DFT results

formula & space group & case & method & result & experiment \\
\hline
Se & Pnnm, no. 58 & - & r2SCAN+D3(BJ) & atomic volume 30.7 A^3/atom & Se (P21/c): volume = 30.13 Å³/atom (diffraction) \\
La-Au-Pb compound LaAuPb & P6$_3$mc, no. 186 & [1$\bar{1}$00], [0001] shear strain component = +1.5% & MACE-MPA-0 (machine-learned potential) & lowest zone-center optical phonon frequency (negative if imaginary) 47.85 cm⁻¹ & - \\